First-principles data

Task: estimate the GGA-PBEsol result for YIn2GaN4 [No. 156].
Answer: V/N 15.0 Å3/atom

Q: What does r²SCAN give for IrWO4 [No. 109]?
A: The V/N is 11.1 Å3/atom.

Q: What does r²SCAN+SOC give for Hf2Ge [No. 140]?
A: The V/N is 19.2 Å3/atom.

Q: What does LDA give for Zn2SnSiN4 [No. 82]?
A: The V/N is 11.4 Å3/atom.

Q: What does r²SCAN give for Pd3Pt5Ag [No. 44]?
A: The V/N is 15.3 Å3/atom.

When MgCO3 (R-3c) at ambient pressure is measured, the volume is 9.30 Å³/atom (diffraction).
Q: What does optPBE-vdW give for magnesite (MgCO3) (5 GPa)?
A: The V/N is 9.2 Å3/atom.

Task: estimate the HSE result for Mo2Al [No. 63].
Answer: V/N 15.2 Å3/atom

Task: estimate the GGA-PBEsol result for TaNbCuAl3 [No. 160] ([1-100] axis strained uniaxially by +1%).
Answer: V/N 14.9 Å3/atom

Q: What does PET-OMat-S+D3(BJ) (machine-learned potential) give for SrThBr6 [No. 148] ((0001)-plane biaxial strain: +1%)?
A: The V/N is 36.6 Å3/atom.

Task: estimate the GGA-PBEsol result for La2YO3 [No. 164] ((0001)-plane biaxial strain: +2.4%).
Answer: V/N 15.8 Å3/atom

Task: estimate the HSE result for LaHf2Cu3In6 [No. 12].
Answer: V/N 21.0 Å3/atom

Task: estimate the LDA result for YGaF6 [No. 148].
Answer: V/N 13.2 Å3/atom

Measurements on Ti3O (P-31c) find a volume of 13.72 Å³/atom (diffraction).
Task: estimate the vdW-DF2 result for Ti3O [No. 167].
Answer: V/N 14.4 Å3/atom

Task: estimate the LDA result for Cu2TlGaSe4 [No. 121].
Answer: V/N 22.8 Å3/atom

When MnAlGe (P4/nmm) at ambient pressure is measured, the volume is 15.15 Å³/atom (diffraction).
Q: What does HSEsol give for Cu2Sb-type MnAlGe [No. 129] (20 GPa)?
A: The V/N is 12.9 Å3/atom.

Q: What does GGA-PBEsol give for Ga5P3AsSb [No. 160]?
A: The V/N is 22.2 Å3/atom.

Task: estimate the HSE06+D3(BJ) result for Hf2ZrSe2Te4 [No. 156] ([11-20] axis strained uniaxially by +0.8%).
Answer: V/N 26.8 Å3/atom

Task: estimate the HSE06+D3(BJ) result for N [No. 15] (4 GPa).
Answer: V/N 14.6 Å3/atom

Q: What does rev-vdW-DF2 give for 4H-SnS2 [P63mc]?
A: The V/N is 23.1 Å3/atom.

In experiments on CaAu2Si2 (I4/mmm), the volume is 18.70 Å³/atom (diffraction).
Q: What does GGA-PBEsol give for CaAu2Si2 [No. 69]?
A: The V/N is 18.5 Å3/atom.

Q: What does GGA-PBEsol give for Fr2NbSeI5 [No. 107]?
A: The V/N is 40.5 Å3/atom.

As measured, TiO (Fm-3m) has a volume of 9.11 Å³/atom (diffraction).
Q: What does HSE12 give for TiO [No. 189]?
A: The V/N is 10.0 Å3/atom.

Task: estimate the SevenNet-l3i5 (machine-learned potential) result for MnZn12 [No. 204].
Answer: V/N 15.3 Å3/atom

Task: estimate the AM05 result for VTi2SiC4 [No. 156].
Answer: V/N 11.7 Å3/atom

Q: What does HSE give for BaPdSn [No. 194]?
A: The V/N is 30.7 Å3/atom.

Q: What does PET-MAD-S 1.6 (machine-learned potential) give for W2SiC [No. 44]?
A: The V/N is 12.8 Å3/atom.

Q: What does HSE give for ordered Pd2Ge0.5Si0.5 [No. 123]?
A: The V/N is 15.8 Å3/atom.

Experimentally, PdTe2 (P-3m1) has a volume of 23.90 Å³/atom (113 K, diffraction).
Q: What does HSE give for merenskyite (PdTe2)?
A: The V/N is 24.4 Å3/atom.

Experiment gives unstrained HfO2 (P21/c) a volume of 11.53 Å³/atom (diffraction).
Q: What does TM give for rutile HfO2 [No. 136] ((001)-plane biaxial strain: +2%)?
A: The V/N is 12.8 Å3/atom.

Task: estimate the GGA-PBEsol result for AcAg2BSe3S [No. 1].
Answer: V/N 21.4 Å3/atom

Measurements on unstrained Nb3Ge (Pm-3n) find a volume of 17.25 Å³/atom (diffraction).
Q: What does WC give for A15 Nb3Ge [Pm-3n] (+1.5% uniaxial strain along [001])?
A: The V/N is 16.7 Å3/atom.

Task: estimate the HSE result for HfNiBi [No. 216].
Answer: V/N 19.8 Å3/atom